Computed values

tetragonal MoGeSi in #107, -1.2% biaxial strain in the (110) plane / PBEsol / volume: 13.8 Å³ per atom
PtPdSi in F-43m / PBEsol / volume: 15.1 Å³ per atom
tetragonal Sr$_2$TiSnO$_6$ in #87, +0.8% uniaxial strain along [001] / CHGNet 0.3.0+D3(BJ) (machine-learned potential) / volume: 12.7 Å³ per atom
tetragonal ordered PbS$_{0.5}$Te$_{0.5}$ in #123 / PBEsol / volume: 29.9 Å³ per atom
hexagonal lanthana / PET-OMat-S (machine-learned potential) / volume: 16.6 Å³ per atom; vs observed: La2O3 (Ia-3): volume 18.62 Å³/atom (diffraction)
trigonal Ga$_3$P$_2$As in #156, +2.25% uniaxial strain along [0001] / PET-OMat-S (machine-learned potential) / volume: 22.1 Å³ per atom
tetragonal Hf$_4$ZnSi in #97, -2% uniaxial strain along [110] / PET-OMAD-S (machine-learned potential) / volume: 18.4 Å³ per atom
monoclinic Cd$_3$Hg$_3$S$_4$Se$_2$ in #8, +0.8% uniaxial strain along [100] / Stillinger-Weber (force field) / volume: 26.0 Å³ per atom
tetragonal Na$_4$MgAu in #97 / PBEsol / volume: 27.6 Å³ per atom
CuGaO2 in P4mm / r2SCAN+rVV10 / volume: 12.0 Å³ per atom; vs observed: CuGaO2 (R-3m): volume 11.32 Å³/atom (diffraction)
cubic Pa$_3$Sb$_4$ in #220 / PBEsol / volume: 26.2 Å³ per atom
trigonal ScAlBN$_3$ in #156 / PBEsol / volume: 10.1 Å³ per atom
face-centered cubic iridium, at 1.5 GPa / GFN1-xTB (tight binding) / volume: 15.1 Å³ per atom; vs observed: Ir (Fm-3m) at ambient pressure: volume 14.15 Å³/atom (diffraction)
monoclinic Mg$_5$ZnO$_6$ in #8 / SevenNet-0 (machine-learned potential) / volume: 11.4 Å³ per atom
CsPbBrCl2 in P4/mmm / PBE / volume: 39.5 Å³ per atom
orthorhombic PbGeSSe in #25 / WC / volume: 25.8 Å³ per atom
hexagonal ordered MnS$_{0.5}$Se$_{0.5}$ in #187, at 15 GPa / PET-OMat-S (machine-learned potential) / volume: 12.8 Å³ per atom
hexagonal AgIn in #187, +1.5% biaxial strain in the (0001) plane / PBE / volume: 21.8 Å³ per atom
tetragonal KInHf$_2$O$_6$ in #121, at 4 GPa / PBEsol / volume: 12.5 Å³ per atom
MoSeTe in R3m, +2% biaxial strain in the (0001) plane / LDA / volume: 22.2 Å³ per atom
orthorhombic ordered NiGe$_{0.5}$Si$_{0.5}$ in #31 / PBEsol / volume: 12.5 Å³ per atom
tetragonal ordered Mg$_{0.5}$Zn$_{0.5}$O in #115, -1.2% biaxial strain in the (001) plane / MACE-MPA-0 (machine-learned potential) / volume: 12.2 Å³ per atom
rhombohedral WNi in #166 / PBEsol / volume: 13.3 Å³ per atom
rhombohedral YAlO$_3$ (yttrium orthoaluminate) in #167, -2% biaxial strain in the (0001) plane / LDA / volume: 9.4 Å³ per atom; vs observed: unstrained YAlO3 (P63/mmc): volume 12.34 Å³/atom (diffraction)
rhombohedral PbSi$_3$C$_3$Sn in #160 / vdW-DF-cx / volume: 15.3 Å³ per atom
orthorhombic PtAgCuAl in #47, +1.6% uniaxial strain along [010] / PBEsol / volume: 14.3 Å³ per atom
tetragonal LiLaAg$_2$ in #123 / PBE / volume: 23.9 Å³ per atom
monoclinic Ba$_2$LaNbO$_6$ in #12, -2% biaxial strain in the (001) plane / PET-OMAD-S+D3(BJ) (machine-learned potential) / volume: 15.5 Å³ per atom; vs observed: unstrained Ba2LaNbO6 (C2/m): volume 16.10 Å³/atom (diffraction)
FeMnNi in Fmm2 / PET-OMat-S (machine-learned potential) / volume: 11.3 Å³ per atom
tetragonal ordered Sc$_{0.6}$In$_{0.4}$N in #139, -0.75% biaxial strain in the (110) plane / MACE-MPA-0 (machine-learned potential) / volume: 12.0 Å³ per atom
monoclinic BaNiAlF$_7$ in #15 / PBE+U / volume: 13.6 Å³ per atom
monoclinic Hf2SSeTe2 in C2/m, no. 12 / SevenNet-0 (machine-learned potential) / volume: 28.0 Å³ per atom